Calculated properties

compound; space group; system; measured; functional; atomic volume [Å³/atom]
Ru; -; -; volume = 13.57 Å³/atom (diffraction); PET-OMAD-S (machine-learned potential); 13.3
Mg4TaNbN6; C2; -; -; optB88-vdW; 10.7
MgNTi₃; No. 221; -; -; r2SCAN; 14.6
rhombohedral graphite (C); -; at p = 1.5 GPa; C (R-3m) at ambient pressure: volume = 8.74 Å³/atom (diffraction); optPBE-vdW; 8.7
AlPS₂Se₂; No. 1; -; -; PBEsol; 23.8
Hg₆MgSe₅Te₂; No. 160; under biaxial strain of -0.8% in the (0001) plane; -; r2SCAN; 30.6
Ag₂HgSSiTe₃; No. 8; -; -; r2SCAN; 29.4
CsInSe; No. 12; -; -; r2SCAN; 41.7
Nb₂RhV; No. 123; under biaxial strain of +1.5% in the (001) plane; -; HSE06; 15.8
HfNi₆Sc₃Zr₂; No. 12; under biaxial strain of -1% in the (001) plane; -; PBEsol; 15.4
CuEuGe₃; No. 107; -; -; HSE12s; 20.0
ScZnIn2; P4/mmm; -; -; r2SCAN; 20.2
BaO₃S; No. 11; -; -; PBEsol; 15.9
Sc2HfO4; Cmmm; -; -; SevenNet-0 (machine-learned potential); 12.6
B₂Cu₂S₃Se; No. 5; under biaxial strain of +1% in the (001) plane; -; PBEsol; 14.6
cubic Rb2GeF6; Fm-3m; -; Rb2GeF6 (P63mc): volume = 16.35 Å³/atom (diffraction); r2SCAN; 17.0